First-principles data

Q: What does PBEsol give for AuGa2 (Fm-3m)?
A: The average volume per atom is 18.8 A^3/atom.
Experimentally, it has a volume of 18.57 Å³/atom (diffraction).

Q: What does revTPSS give for Na2HCl (R-3m)?
A: The average volume per atom is 18.6 A^3/atom.

Q: What does PBEsol give for Cs2K3AgO2Te (P-4m2)?
A: The electron effective mass is 0.47 m0.

Task: estimate the r²SCAN result for Pd2Pt2GeSi (P-6m2).
Answer: enthalpy of formation -0.31 eV per atom

Task: estimate the GLLB-SC result for GeSi3O8 (C2) (uniaxial [010] strain of -1.5%).
Answer: mh* (harmonic average over directions) 2.842 m0

Q: What does LDA give for NiHI (P6_3/mmc)?
A: The average volume per atom is 16.5 A^3/atom.

Task: estimate the r²SCAN+D3(BJ) result for BaCuSF (P4/nmm) (using the BaCuSeF cell parameters).
Answer: electron effective mass 0.47 m0

Q: What does LDA give for WMo (R-3m) (P = 3 GPa)?
A: The theoretical energy band gap is 0.00 eV.

Task: estimate the PBEsol result for cubic NaNbO3.
Answer: B0 194 GPa
In experiments on NaNbO3 (Pbcm), the bulk modulus is 157.5 GPa (298 K).

Task: estimate the rev-vdW-DF2 result for MgGeO2 (Cmc2_1) (uniaxial [010] strain of -0.75%).
Answer: unit-cell parameter a 4.299 angstrom, unit-cell edge length b 4.477 angstrom, c lattice constant 9.975 angstrom, mass per unit volume 4.461 g/cm^3, mean nearest-neighbour distance 1.944 angstrom and min. Ge–1NN distance 1.906 angstrom

Q: What does HSE06@PBE give for Ga6Al2TeSe7 (P3m1)?
A: The theoretical energy band gap is 1.19 eV.

Task: estimate the PBEsol result for orthorhombic MgSiN2 (Pna21) (+2.4% uniaxial strain along [010]).
Answer: average volume per atom 10.7 A^3/atom

Q: What does PBEsol give for W2CuAl5 (P4/mmm) (uniaxial [100] strain of -0.8%)?
A: The average volume per atom is 14.4 A^3/atom.

Task: estimate the PBEsol result for SrTiO3 (Amm2) (remark: doubtful).
Answer: mh* (harmonic average over directions) 1.118 m0

Q: What does PBE+D3(BJ) give for CdHgZn2Te4 (Cm) (uniaxial [010] strain of +1%)?
A: The mh* (harmonic average over directions) is 0.105 m0.

Task: estimate the r²SCAN result for Ge3SiO8 (C2) ((001) in-plane biaxial strain of +2%).
Answer: longest Si bond length in the first coordination shell 1.622 angstrom and lattice strain Δd/d0 of the (001) planes -0.536 %

Q: What does MACE-MPA-0 (machine-learned potential) give for NbSiC2 (P3m1) (remark: without LO-TO splitting)?
A: The maximum zone-center phonon frequency (no LO-TO splitting) is 699 cm^-1.

Q: What does r²SCAN give for KNaSe (P4/nmm)?
A: The modulus of rigidity (Hill average) is 11.10 GPa, the aggregate Young's modulus Y (VRH) is 28.35 GPa, the elastic tensor component C11 is 35.69 GPa, the elastic tensor component C12 is 14.53 GPa and the elastic tensor component C13 is 12.98 GPa.

Q: What does PBEsol give for Co3In2S2 (R-3m)?
A: The average volume per atom is 15.1 A^3/atom.
In the lab, Co3In2S2 (R-3m) shows a volume of 15.93 Å³/atom (diffraction).

Task: estimate the GFN1-xTB (tight binding) result for LiAg7 (Fm-3m) (uniaxial [110] strain of -0.8%).
Answer: strain energy 0.195 meV/atom and σ_uniaxial (tensile > 0) -0.502 GPa

Q: What does PBE give for BaSrCuO3 (C2/m) (ordered C2/m structure with 56% unlike-atom pairs)?
A: The average volume per atom is 16.3 A^3/atom.

Task: estimate the r²SCAN result for SnGeO4 (P2/c).
Answer: min. O–1NN distance 1.855 angstrom and longest O bond length in the first coordination shell 2.129 angstrom

Q: What does r²SCAN give for CuAl5 (P-3m1) (uniaxial strain ∥ [0001]: -4.5%, transverse dimensions constant)?
A: The N(E) within ~0.4 eV of EF is 0.324 states/eV per atom, the strain energy is 15.27 meV/atom and the σ_uniaxial (tensile > 0) is -7.066 GPa.

Task: estimate the PBE result for InBSb2 (R3m).
Answer: enthalpy of formation 0.43 eV per atom